DFT results

With PBEsol, we obtain for monoclinic ordered Mg0.5Zn0.5O [Cm] an atomic volume of 12 Å^3/atom.
Calculations on orthorhombic ordered Sn0.5Si0.5HfO4 [Imm2] with PBEsol yield an atomic volume of 11 Å^3/atom.
Calculations on trigonal ordered Sn0.375Si0.125Ge0.5 [P3m1] ((0001) plane strained biaxially by +1.5%) with PET-MAD-S 1.6 (machine-learned potential) yield an atomic volume of 28 Å^3/atom.
With LDA, we obtain for wurtzite AlSb [P63mc] an atomic volume of 28 Å^3/atom. Experiment gives AlSb (F-43m) a volume of 28.86 Å³/atom (diffraction).
Calculations on trigonal InCuSSe [P3m1] with PBE+D3(BJ) yield an atomic volume of 23 Å^3/atom.
Calculations on trigonal ordered Hg0.5Zn0.5S0.5Te0.5 [P3m1] ((0001) plane strained biaxially by +0.75%) with Stillinger-Weber (force field) yield an atomic volume of 27 Å^3/atom.
With LDA, we obtain for hexagonal Cu6RhIr [P-6m2] (under 4 GPa) an atomic volume of 11 Å^3/atom.
With MACE-MPA-0 (machine-learned potential), we obtain for rhombohedral ordered In0.4Ga0.4Al0.2P [R3m] an atomic volume of 23 Å^3/atom.
Calculations on CsCl-type AuLi with LAK yield an atomic volume of 16 Å^3/atom.
With MACE-MPA-0 (machine-learned potential), we obtain for Sc3Ga2N5 [Immm] an atomic volume of 11 Å^3/atom.
Calculations on 4H-SnS2 [P63mc] with LDA yield an atomic volume of 22 Å^3/atom.
Calculations on trigonal Ta6CN2 [P312] ((10-10) plane strained biaxially by +1.6%) with BLYP yield an atomic volume of 14 Å^3/atom.